We ran PBEsol on CsCl-type LiAu (Pm-3m) and found that its E<sub>f</sub> is -0.50 eV/atom.

When tetragonal TiRu<sub>2</sub>Al (P4/mmm) (+2% uniaxial strain along [001]) is calculated with PBEsol, the mean lateral strain ε<sub>lat</sub> is -0.525 %.

When trigonal TiMoN<sub>2</sub> (P-3m1) is calculated with PBEsol, the average volume per atom is 9.6 Å³/atom.

When A15 niobium-germanium (Pm-3n) (-1% biaxial strain in the (110) plane) is calculated with LDA, the average volume per atom is 16.0 Å³/atom. As measured, unstrained Nb3Ge (Pm-3n) has a volume of 17.25 Å³/atom (diffraction).

We ran rev-vdW-DF2 on orthorhombic tin(II) bromide (SnBr<sub>2</sub>) (Pnma) (-3.6% biaxial strain in the (001) plane) and found that its m<sub>e</sub>* is 0.82 m0.

When sphalerite-type cadmium telluride (-4.5% uniaxial strain along [111]) is calculated with PBE, the average volume per atom is 35.5 Å³/atom. Measurements on unstrained CdTe (F-43m) find a volume of 34.01 Å³/atom (diffraction).

We ran LDA on Sc2In2AlN5 (Imm2) (remark: doubtful) and found that its hole effective mass (harmonic mean over directions) is 0.752 m0.

When tetragonal OsIrGe (P4/nmm) is calculated with SevenNet-l3i5 (machine-learned potential), the second-order elastic constant C<sub>11</sub> is 290.1 GPa, the second-order elastic constant C<sub>12</sub> is 275.0 GPa, the second-order elastic constant C<sub>13</sub> is 180.5 GPa, the second-order elastic constant C<sub>33</sub> is 382.2 GPa and the second-order elastic constant C<sub>44</sub> is -42.20 GPa.

When hexagonal Y<sub>2</sub>InGaO<sub>6</sub> (P-6m2) (+2% uniaxial strain along [1-100]) is calculated with PBEsol, the m<sub>e</sub>* is 0.37 m0.

We ran PW91 on Cl8 Ta1 Y1 (P2) (remark: doubtful: it includes the strain energy of another functional's geometry) and found that its E<sub>f</sub> is -1.73 eV/atom.

When rhombohedral BiSc<sub>2</sub>AlO<sub>6</sub> (R3) is calculated with AM05, the calculated direct band gap is 2.603 eV.

When hexagonal SiSn (P6<sub>3</sub>/mmc) is calculated with r2SCAN, the average volume per atom is 22.5 Å³/atom.

We ran r2SCAN on NbMo3N4 (C2/m) and found that its density of states within about 0.4 eV of the Fermi energy is 0.431 states/eV per atom.

We ran PBE on orthorhombic ScBSb<sub>2</sub> (Amm2) and found that its density of states within about 0.4 eV of the Fermi energy is 0.508 states/eV per atom.

When triclinic Sn<sub>3</sub>Si<sub>2</sub>GeO<sub>12</sub> (P1) is calculated with SevenNet-0 (machine-learned potential), the E<sub>f</sub> is -1.89 eV/atom.

We ran HSE06 on SrFe2ZrO6 (P4/mmm) and found that its magnetic moment is 1.00 Bohr magnetons per atom.

When rhombohedral BeMg<sub>3</sub>Hg<sub>3</sub>Te<sub>7</sub> (R3m) is calculated with LDA, the calculated E<sub>g</sub> is 0.23 eV.

We ran HSE06 on Na2O (Pn-3m) and found that its calculated E<sub>g</sub> is 1.78 eV.

We ran r2SCAN+D3(BJ) on ZrSSe (P3m1) and found that its m<sub>e</sub>* is 0.62 m0.

When a two-dimensional (2D) nanosheet of In<sub>2</sub>SeS (+1% uniaxial strain in its plane, at right angles to a shortest lattice vector) is calculated with PBEsol+D3, the calculated E<sub>g</sub> is 1.78 eV.

We ran LDA on trigonal Sn<sub>3</sub>C (P-3m1) and found that its average volume per atom is 22.9 Å³/atom.

When Ta5TiN3 (Cm) is calculated with MACE-MPA-0 (machine-learned potential), the E<sub>f</sub> is -0.99 eV/atom.

We ran r2SCAN on tetragonal VNb<sub>2</sub>MoSi<sub>8</sub> (P4/mmm) and found that its density of states within about 0.4 eV of the Fermi energy is 0.283 states/eV per atom.

We ran WC on a two-dimensional (2D) nanosheet of Mo<sub>2</sub>S<sub>3</sub>Te (+3% biaxial strain in its plane) and found that its calculated E<sub>g</sub> is 0.83 eV.

When trigonal MgZnTe<sub>2</sub> (P3m1) is calculated with PBE0, the calculated E<sub>g</sub> is 2.76 eV.

When InBiGaAlSb4 (Ama2) is calculated with HSEsol, the calculated E<sub>g</sub> is 0.00 eV.

We ran PBEsol on Ni2In-type dicobalt germanide and found that its average volume per atom is 11.1 Å³/atom.

When hexagonal In<sub>2</sub>GaAlO<sub>6</sub> (P-6m2) (+1% biaxial strain in the (11-20) plane) is calculated with MACE-MPA-0 (machine-learned potential), the average volume per atom is 11.7 Å³/atom.

When orthorhombic Hf<sub>2</sub>ZrTiO<sub>8</sub> (Pmm2) (at 4.5 GPa) is calculated with HSE03, the calculated E<sub>g</sub> is 4.00 eV.

We ran PBE on monoclinic LiAgCSe<sub>3</sub> (Cc) (at 1.5 GPa) and found that its calculated direct band gap is 1.238 eV.

We ran optB88-vdW on orthorhombic WSi (Cmmm) (on the lattice of TiSi) and found that its density of states within about 0.2 eV of the Fermi energy is 0.769 states/eV per atom and its average Fermi velocity is 6.567 10⁵ m/s.

When rhombohedral MgZnO<sub>2</sub> (R3m) is calculated with WC (remark: doubtful: it includes the strain energy of another functional's geometry), the E<sub>f</sub> is -2.06 eV/atom.